Calculated properties

Formula & Symmetry & Theory & Cell volume per atom [Å3/atom] & experimental value \\
\hline
LiAs2F7 & Imm2, No. 44 & r²SCAN+rVV10 & 13.6 & - \\
germanium dibromide & P-3m1, No. 164 & r²SCAN+rVV10 & 29.1 & GeBr2 (P21/c): volume = 30.49 Å³/atom (diffraction) \\
KB4F13 & P1 & DFT (r2SCAN) & 13.3 & - \\
LaCo2Pt3 & P6/mmm, No. 191 & DFT-PBE & 17.3 & - \\
Sr2ScOsO6 & P-1, No. 2 & DFT (r2SCAN) & 12.8 & - \\
LiHfTiO4 & Imma, No. 74 & DFT (r2SCAN) & 11.9 & - \\
Sr3MnTa2O9 & P-3m1 & r²SCAN+U+rVV10 & 13.2 & - \\
HfReP & P-62m, No. 189 & DFT (r2SCAN) & 15.2 & - \\